Calculated properties

We ran HSE03 on Mg4Bi2N [I4/mmm] and found that its density of states within about 0.2 eV of the Fermi level is 0.288 states/eV per atom.
We ran PBEsol on Ni5Cu2Au2 [Immm] ((001) plane strained biaxially by +2%) and found that its net magnetic moment is 0.20 μB per atom.
Experimentally, unstrained NbB (Cmcm) has a volume of 11.39 Å³/atom (diffraction). When CrB-type niobium monoboride ((010) plane strained biaxially by +3%) is calculated with PBEsol, the volume is 11.7 Å³ per atom.
When rock-salt tin(II) selenide [Fm-3m] ((111) plane strained biaxially by +2.25%) is calculated with HSE06, the energy relative to the unstrained cell is 6.396 meV/atom and the mean in-plane stress, positive in tension is 1.664 GPa.
When IrRhPt4Al8 [P2/m] is calculated with PET-OMat-S (machine-learned potential), the bulk modulus is 163 GPa.
Experiment gives unstrained Cu2HgGeS4 (high-temperature orthorhombic, Pmn21) a band gap of 1.6 eV. When stannite Cu2HgGeS4 [I-42m] ((100) biaxial strain, ε∥ = +2%, ε⊥ = 0) is calculated with HSE12+SOC, the calculated band gap is 1.50 eV.
When ordered FeAl1.5Ga0.5 [Fd-3m] is calculated with r2SCAN, the volume is 13.2 Å³ per atom.
When CaLaMg4Cu4 [P-1] (lattice fixed to that of CaScMg4Cu4) is calculated with HSE06, the density of states within about 0.2 eV of the Fermi level is 0.412 states/eV per atom.
We ran PBEsol on ordered Cu2GeTe0.5S0.5Se2 [Cm] ((010) plane strained biaxially by -2%) and found that its volume is 21.0 Å³ per atom.
We ran PET-MAD-S 1.6 (machine-learned potential) on ordered Pt2AuIn0.5Ga0.5 [P4/mmm] and found that its elastic constant C44 is 52.38 GPa, its Poisson's ratio (Hill average) is 0.361, its longitudinal speed of sound in a polycrystal is 3.583 km/s, its transverse speed of sound in a polycrystal is 1.669 km/s and its elastic Debye temperature is 220.7 K.
When ScInC3N6 [Cm] is calculated with r2SCAN, the calculated smallest direct gap is 2.331 eV.
We ran PBEsol on MgPbSSe [R3m] (uniaxially strained by -1.2% along [0001]) and found that its lowest optical phonon at the zone centre (negative if imaginary) is 75.53 cm⁻¹.
We ran HSE06 on TaV7 [I4/mmm] and found that its volume is 13.7 Å³ per atom.
When UO3 (P21) is measured, the band gap is 2.17 eV (experimental value quoted from Idriss). When UO3 [P212121] is calculated with DD-r2SCANH, the calculated smallest direct gap is 4.497 eV.
When La2Ru3CoAl4 [P-4m2] is calculated with r2SCAN, the bulk modulus is 104 GPa.
We ran HSE06 on CePtPO [P4/nmm] (under an applied pressure of 16 GPa) and found that its density of states within about 0.2 eV of the Fermi level is 0.557 states/eV per atom.